DFT results

CsBrF6 in R-3 by LDA → atomic volume 15 A^3/atom [measured: volume 17.48 Å³/atom (diffraction)]